First-principles data

WC predicts that trigonal Ga2AlAsSb2 in P3m1 (+1.5% biaxial strain parallel to (0001), zero out-of-plane strain) has a calculated band gap of 0.00 eV. LDA predicts that tetragonal Fe6Ga2C (iron gallium carbide) in P4/mmm (under biaxial strain of -3.6% in the (100) plane) has a density of states within about 0.2 eV of the Fermi level of 0.903 states/eV per atom, a spin polarisation near the Fermi level of -46.15 % and a largest spin moment on one atom of 2.143 μB. PET-MAD-S 1.6 (machine-learned potential) predicts that orthorhombic ordered Nb0.5Ta0.5Si in Cmmm has a volume of 15.8 Å³ per atom. GW (G₀W₀@PBE) predicts that tetragonal ordered Sn0.125Ge0.125Si0.75 in P-42m (+1.5% [110] uniaxial strain) has a calculated band gap of 0.55 eV. PBE predicts that tetragonal Co2ZrSi2 (cobalt zirconium silicide) in I4/mmm (+1.5% [001] uniaxial strain) has a volume of 13.6 Å³ per atom. PBEsol predicts that monoclinic ordered CoIrGe0.5Si1.5 in Pm has a volume of 12.8 Å³ per atom. SevenNet-l3i5 (machine-learned potential) predicts that orthorhombic CsLaZr2O6 (cesium lanthanum zirconium oxide) in Amm2 has a lowest optical phonon at the zone centre (negative if imaginary) of -33.65 cm⁻¹. In experiments on unstrained CdPSe3 (R-3), the band gap is 2.29 eV. LDA predicts that CdPSe3 in R-3 (+2% biaxial strain in the (0001) plane, other dimensions held) has a calculated band gap of 0.75 eV. HSE06@PBE gives trigonal ordered ZnS0.5Te0.375Se0.125 in P3m1 a calculated band gap of 1.28 eV. revPBE predicts that tetragonal LaMnAu2 intermetallic in P4/mmm (under biaxial strain of +1% in the (001) plane) has a net moment of 1.03 μB per atom. PBE gives rhombohedral Y4AlN5 (yttrium aluminum nitride) in R-3m a calculated smallest direct gap of 1.003 eV. MEAM (force field) gives B2 CoFe (-3% [110] uniaxial strain) (remark: without LO-TO splitting) a top optical phonon of 296 cm⁻¹. SevenNet-0+D3(BJ) (machine-learned potential) gives orthorhombic AlPb2NbO6 (aluminum lead niobium oxide) in Pmm2 an energy of formation of -2.18 eV per atom. PET-OMat-S (machine-learned potential) predicts that orthorhombic RuCu intermetallic in Cmmm has an energy of formation of 0.39 eV per atom. PBEsol gives monoclinic Zn2Sn3O8 (zinc tin oxide) in C2/m (P = 3 GPa) a longest distance from Sn to its first shell of neighbours of 2.117 Å and a change in volume of -2.332 %. GFN1-xTB (tight binding) predicts that tetragonal SnSi5Ge6 in P-4m2 (remark: doubtful: the gap is so narrow that the bands may be inverted) has a hole mass (harmonic mean over directions) of 0.159 m_e. PBEsol predicts that orthorhombic ordered AgGa0.5Al0.5S2 in Fmm2 has a volume of 20.8 Å³ per atom. revPBE+D3(BJ) gives orthorhombic SrHgPBr in Pmm2 (+2% [010] uniaxial strain) an energy relative to the unstrained cell of 1.636 meV/atom and a uniaxial stress, positive in tension of 0.932 GPa. r²SCAN+D3(BJ) gives monoclinic TiPtSe4 (titanium platinum selenide) in P2/m a volume of 21.9 Å³ per atom. PBE gives monoclinic ordered Ta0.4Nb0.6N in Cm a shortest distance from Nb to its first shell of neighbours of 2.232 Å and a longest distance from Nb to its first shell of neighbours of 2.245 Å. CHGNet 0.3.0 (machine-learned potential) gives tetragonal ordered Hf0.75Zr0.25O2 in P-4m2 a volume of 11.4 Å³ per atom. PW91 predicts that Ge2SSe in P4/mmm has a shear modulus (Hill average) of 42.11 GPa, a Young's modulus (Hill average) of 102.0 GPa, an elastic constant C11 of 120.6 GPa, an elastic constant C12 of 58.36 GPa, an elastic constant C13 of 4.28 GPa and an elastic constant C33 of 154.8 GPa. When MnF2 (P42/mnm) is measured, the ordered moment is 5.12 μB (for Mn, neutron powder diffraction). PBE predicts that rutile MnF2 has a largest spin moment on one atom of 4.852 μB. EAM (force field) gives orthorhombic Pd2AuAg intermetallic in Pmm2 a bulk modulus of 163 GPa. In experiments on BaS (Fm-3m), the volume is 32.58 Å³/atom (diffraction). PBEsol gives rock-salt BaS in Fm-3m a volume of 32.2 Å³ per atom. PBE predicts that HfSi6C7 in R3m has an energy of formation of -0.18 eV per atom. Measurements on Sr3Ru2O7 (I4/mmm) find a = 3.887, c = 20.732 Å (295 K, powder X-ray diffraction). r²SCAN gives Sr3Ru2O7 in I4/mmm a lattice constant a of 3.945 Å, a lattice constant c of 20.34 Å, a density of 6.054 g/cm³ and a mean distance to the nearest neighbour of 2.124 Å. HSEsol predicts that monoclinic ZnGeO3 in C2/m has a calculated band gap of 2.98 eV. MACE-MPA-0 (machine-learned potential) predicts that rhombohedral In5NP4 in R3m has a lowest optical phonon at the zone centre (negative if imaginary) of 38.24 cm⁻¹. SCAN gives rhombohedral CdMnSeTe in R3m (remark: not the ground state) a net moment of 1.25 μB per atom. PBEsol gives monoclinic Hf2TiCrN4 (hafnium titanium chromium nitride) in P2/m a net moment of 0.00 μB per atom. optB88-vdW gives tetragonal CuSnO2 (copper tin oxide) in P4mm (under biaxial strain of -0.5% in the (001) plane) (remark: doubtful) a density of states within about 0.2 eV of the Fermi level of 0.274 states/eV per atom.